Computed values

| compound | space group | case | theory | remark | result | measured |
|---|---|---|---|---|---|---|
| monoclinic Sn$_2$PtS$_3$Se$_3$ | Cm, No. 8 | +2.4% (001) biaxial strain | r2SCAN+rVV10 | - | energy relative to the unstrained cell 12.42 meV/atom; mean in-plane stress, positive in tension 3.487 GPa | - |
| trigonal CuGe$_2$HfO$_5$ | P3m1, No. 156 | - | rVV10 | - | net magnetic moment 0.0 μB per atom | - |
| orthorhombic Pt$_5$Al$_3$ | Pbam, No. 55 | - | GGA-PBEsol | - | volume 14 Å³ per atom | - |
| rhombohedral ZrAg | R$\bar{3}$m, No. 166 | - | optB88-vdW | doubtful: it includes the strain energy of another functional's geometry | formation energy 0.1 eV per atom | - |
| orthorhombic TiTaO$_4$ | Cmc2$_1$, No. 36 | - | SevenNet-l3i5 (machine-learned potential) | without LO-TO splitting | highest zone-center phonon frequency 892 cm⁻¹ | - |
| double perovskite Sr$_2$InTaO$_6$ | - | - | HSE06@PBE | - | calculated smallest direct gap 6.125 eV | band gap = 3.84 eV (powder, diffuse reflectance) |
| trigonal MgZnSSe | P3m1, No. 156 | +1% (0001) biaxial strain | GGA-PBE | - | energy relative to the unstrained cell 1.296 meV/atom; mean in-plane stress, positive in tension 0.964 GPa | - |
| hexagonal TiMoN$_2$ | P$\bar{6}$m2, No. 187 | -1% (10$\bar{1}$0) biaxial strain | GGA-PBE | - | volume 10 Å³ per atom | - |
| CdZn2O3 | I-4m2 | -0.75% biaxial strain in the (001) plane | LDA | doubtful: the gap is so narrow that the bands may be crossed or inverted | calculated band gap 0.1 eV | - |
| orthorhombic MgZn$_4$SeTe$_4$ | Imm2, No. 44 | ε_[001] = -1.2%, uniaxial | PET-MAD-S 1.6+D3(BJ) (machine-learned potential) | - | energy relative to the unstrained cell 0.484 meV/atom; uniaxial stress, positive in tension -0.471 GPa | - |
| tetragonal La$_2$CoTi$_3$O$_{10}$ | I$\bar{4}$m2, No. 119 | - | PBE+U | - | lattice constant a 3.840 Å; lattice constant c 27.46 Å | - |
| tetragonal YGe$_2$NbO$_8$ | I$\bar{4}$, No. 82 | - | GGA-PBEsol | - | volume 11 Å³ per atom | - |
| hexagonal Eu$_2$Sc$_2$CAs$_2$ | P$\bar{6}$m2, No. 187 | - | r²SCAN | doubtful | density of states within about 0.2 eV of the Fermi level 0.739 states/eV per atom; spin polarisation near the Fermi level 95.94 % | - |
| monoclinic TiS$_3$ (titanium trisulfide) | P2$_1$/m, No. 11 | -0.75% (001) biaxial strain | PBE+D3(BJ) | - | volume 18 Å³ per atom | unstrained TiS3 (P21/m): volume = 18.12 Å³/atom (293 K, diffraction) |
| tetragonal HfZr$_3$S$_8$ | I$\bar{4}$2m, No. 121 | at a pressure of 1.5 GPa | GFN1-xTB (tight binding) | - | hole mass (harmonic mean over directions) 0.945 m_e | - |
| tetragonal ZrTiS$_4$ | I$\bar{4}$m2, No. 119 | - | LDA | - | volume 20 Å³ per atom | - |
| 3C-SiC | F-43m | - | RPBE+D3 | - | volume 11 Å³ per atom | volume = 10.35 Å³/atom (diffraction) |
| hexagonal Mo$_2$SSe$_3$ | P$\bar{6}$m2, No. 187 | - | PBE+D3(BJ) | - | lattice constant a 3.244 Å; lattice constant c 25.13 Å; density 6.681 g/cm³; mean distance to the nearest neighbour 2.486 Å; shortest distance from Mo to its first shell of neighbours 2.413 Å; longest distance from Mo to its first shell of neighbours 2.529 Å | - |
| CuPt-ordered InGaSb2 | R3m | - | LDA | - | shear modulus (Hill average) 25.33 GPa; Young's modulus (Hill average) 64.96 GPa; elastic constant C11 85.88 GPa; elastic constant C12 32.93 GPa; elastic constant C13 28.52 GPa; elastic constant C33 95.98 GPa | - |
| orthorhombic KInOSe | Pmm2, No. 25 | ε_[100] = +1.2%, uniaxial | LDA | - | volume 25 Å³ per atom | - |
| triclinic Sr$_3$Ti$_4$V$_2$O$_{15}$ | P1, No. 1 | - | r²SCAN | - | net magnetic moment 0.1 μB per atom | - |
| tetragonal Mn$_6$ZnGeC$_2$ | P4/mmm, No. 123 | ε_[001] = +1%, uniaxial | SevenNet-l3i5 (machine-learned potential) | - | energy relative to the unstrained cell 0.784 meV/atom; uniaxial stress, positive in tension 2.103 GPa | - |
| monoclinic Lu$_2$Si$_2$O$_7$ (lutetium pyrosilicate) | C2/m, No. 12 | ε_[100] = -2.4%, uniaxial | GGA-PBEsol | - | static dielectric constant 9 | - |
| tetragonal GeScSbS$_4$ | I$\bar{4}$m2, No. 119 | - | RPBE | - | volume 23 Å³ per atom | - |